A (110) thin film of Na<sub>2</sub>KP (approximately 8 Å thick, indexed in the ordered unit cell, with Li on the outermost Na sites) was studied in HSE06, where its calculated direct gap E<sub>g</sub>,dir equals 0.804 eV.
Within r²SCAN, HgNO<sub>3</sub>I (No. 62) is found to have a calculated direct gap E<sub>g</sub>,dir of 2.646 eV.
Within HISS, the Rb<sub>4</sub>SSe (101) surface (No. 123) (thickness t = 18.0 Å) is found to have a calculated direct gap E<sub>g</sub>,dir of 2.875 eV.
Within r²SCAN, NaIO<sub>3</sub> (sodium iodate) (No. 62) is found to have a calculated direct gap E<sub>g</sub>,dir of 4.449 eV.
the PbMgSe<sub>2</sub> (100) surface (No. 12) (thickness t = 4.0 Å) was studied in PBEsol, where its calculated direct gap E<sub>g</sub>,dir equals 2.248 eV.
the CdCa<sub>2</sub>AsSb (100) surface (No. 36) (thickness t = 4.4 Å) was studied in HSE06, where its calculated direct gap E<sub>g</sub>,dir equals 0.845 eV.
TiHf<sub>2</sub>SiC<sub>4</sub> (No. 156) was studied in HSE06, where its calculated direct gap E<sub>g</sub>,dir equals 1.806 eV.
The (110) surface of La2OSe2 (Cmc21) (12.0 Å film) was studied in HSE06, where its calculated direct gap E<sub>g</sub>,dir equals 2.497 eV.
Within HSE06, Cd<sub>2</sub>MgSSe<sub>2</sub> (No. 44) is found to have a calculated direct gap E<sub>g</sub>,dir of 2.188 eV.
the NbAlCa<sub>2</sub>O<sub>6</sub> (010) surface (No. 14) (thickness t = 8.1 Å) was studied in HSE06, where its calculated direct gap E<sub>g</sub>,dir equals 4.316 eV.
When bulk AsP (alloy, Cmce) is measured, the band gap is 0.23 eV (FTIR absorption). Within rVV10, a 2D slab of AsP (No. 10) (2-layer stack) is found to have a calculated direct gap E<sub>g</sub>,dir of 0.917 eV.
In experiments on CdBr2 (R-3m), the band gap is 4.47 eV. Within evGW0@PBEsol, CdBr2 (P63mc) is found to have a calculated direct gap E<sub>g</sub>,dir of 4.630 eV.
Within HISS, a (100) thin film of In<sub>2</sub>Sr<sub>2</sub>O<sub>5</sub> (approximately 14 Å thick, indexed in the ordered unit cell, with Ca on the outermost Sr sites) is found to have a calculated direct gap E<sub>g</sub>,dir of 4.005 eV.
Within HISS+SOC, the (100) facet of Sb<sub>2</sub>OS<sub>2</sub> (antimony oxysulfide) (No. 36) (thickness t = 3.9 Å) (remark: doubtful: the cells may differ in a second way, such as a distortion that only some of them made, so their differences needn't come from the stated change) is found to have a calculated direct gap E<sub>g</sub>,dir of 2.473 eV.
A nanosheet of Ce1 H2 O6 P2 (P-3m1, no. 164) (2L) was studied in HISS, where its calculated direct gap E<sub>g</sub>,dir equals 4.052 eV.
ZrHf<sub>4</sub>Se<sub>10</sub> (No. 12) was studied in HISS, where its calculated direct gap E<sub>g</sub>,dir equals 1.853 eV.